Crystal; Space group; Method; Remark; Result; experimental value
YAu2; I4/mmm, No. 139; HSE06+D3; -; "lattice constant a 3.647 Å; lattice constant c 8.908 Å"; a = 3.691, c = 8.959 Å (MoSi2 type)
orthorhombic Ag2SO4; -; BLYP; -; "lattice constant a 5.133 Å; lattice constant b 12.219 Å; lattice constant c 14.706 Å"; a = 5.82 Å (oF56, on the paper's own axes)
Cs2CuCl4; Pnma; vdW-DF2; -; "lattice constant a 9.973 Å; lattice constant b 7.732 Å; lattice constant c 12.596 Å"; a = 9.76, b = 7.609, c = 12.397 Å (diffraction, on the paper's own axes)
ScRh3; Pm-3m; r2SCAN; -; lattice constant a 3.897 Å; a = 3.909 Å (diffraction)
BiTeCl; P6_3mc, No. 186; PBE+D3; -; "lattice constant a 4.246 Å; lattice constant c 12.473 Å"; a = 4.241 Å
MnSn2; I4/mcm, No. 140; r²SCAN+rVV10; -; "lattice constant a 6.689 Å; lattice constant c 5.535 Å"; a = 6.66 Å (tI12)
α′-Ga2S3; Cc, No. 9; PBE; -; "lattice constant a 11.436 Å; lattice constant b 6.551 Å; lattice constant c 7.126 Å; cell angle β 121.09 degrees"; a = 11.117, b = 6.404, c = 7.03 Å (powder, X-ray diffraction, on the paper's own axes)
CrF2; P2_1/c, No. 14; AM05; -; "lattice constant a 3.626 Å; lattice constant b 4.672 Å; lattice constant c 5.470 Å; cell angle β 119.68 degrees"; a = 3.505 Å (diffraction cell quoted from ICSD 31827, on the paper's own axes)
phenakite-type Li2BeF4; -; rev-vdW-DF2; -; "lattice constant a 13.389 Å; lattice constant c 8.964 Å"; a = 13.19, c = 8.87 Å (H1_3 type)
sodium β-alumina (NaAl11O17); -; SCAN; -; "lattice constant a 5.584 Å; lattice constant c 22.532 Å"; a = 5.615, c = 22.584 Å (β-Al2O3 type)
inverse Heusler Fe2CoSi; F-43m, No. 216; HSEsol; -; lattice constant a 5.562 Å; a = 5.64 Å (polycrystal, 295 K, powder X-ray diffraction)
Ti4O7; P-1, No. 2; PBEsol; -; "lattice constant a 5.559 Å; lattice constant b 6.863 Å; lattice constant c 7.096 Å; cell angle α 64.12 degrees; cell angle β 71.15 degrees; cell angle γ 75.18 degrees"; a = 5.593 Å (X-ray diffraction, on the paper's own axes)
C15 ZrV2; Fd-3m, No. 227; PBE; -; lattice constant a 7.352 Å; a = 7.439 Å (C15)
AuCl3; P2_1/c, No. 14; RPBE; it relaxed far from the starting structure; "lattice constant a 7.765 Å; lattice constant b 12.922 Å; lattice constant c 8.067 Å; cell angle β 117.90 degrees"; a = 6.57, b = 11.04, c = 6.44 Å (X-ray cell quoted from Acta Cryst. 11, on the paper's own axes)
rock-salt NaCl; Fm-3m; HSE06; -; lattice constant a 5.654 Å; a = 5.64 Å
CoPS3; C2/m; HSEsol; -; "lattice constant a 5.856 Å; lattice constant b 10.161 Å; lattice constant c 6.840 Å; cell angle β 106.83 degrees"; a = 5.897, b = 10.216, c = 6.664 Å (monoclinic layered, single crystal, 250 K, single-crystal neutron diffraction, on the paper's own axes)
alpha-Zn3P2; -; LAK; -; "lattice constant a 8.128 Å; lattice constant c 11.481 Å"; a = 8.097, c = 11.45 Å (tetragonal)
LiV3O8; P21/m; MS2; -; "lattice constant a 6.695 Å; lattice constant b 3.556 Å; lattice constant c 11.705 Å; cell angle β 104.66 degrees"; -
enargite-type Cu3PS4; -; LDA; -; "lattice constant a 7.087 Å; lattice constant b 6.176 Å; lattice constant c 5.932 Å"; a = 7.282, b = 6.339, c = 6.075 Å (diffraction, on the paper's own axes)
L12 ZrRh3; Pm-3m; r²SCAN+rVV10; -; lattice constant a 3.917 Å; a = 3.887 Å (diffraction)
cubic Sc2O3; Ia-3, No. 206; HSE06+D3; -; lattice constant a 9.749 Å; a = 9.845 Å (cubic)
EuPd2Si2; I4/mmm, No. 139; r²SCAN+D3; -; "lattice constant a 4.197 Å; lattice constant c 9.907 Å"; a = 4.24, c = 9.863 Å (300 K, powder X-ray diffraction)
C15 LaRh2; -; MS2; -; lattice constant a 7.595 Å; a = 7.64 Å (C15 Cu2Mg type)
CaFe2O4-type SrIn2O4; -; r2SCAN; -; "lattice constant a 9.847 Å; lattice constant c 11.525 Å"; a = 9.809, b = 3.265, c = 11.449 Å (diffraction, on the paper's own axes)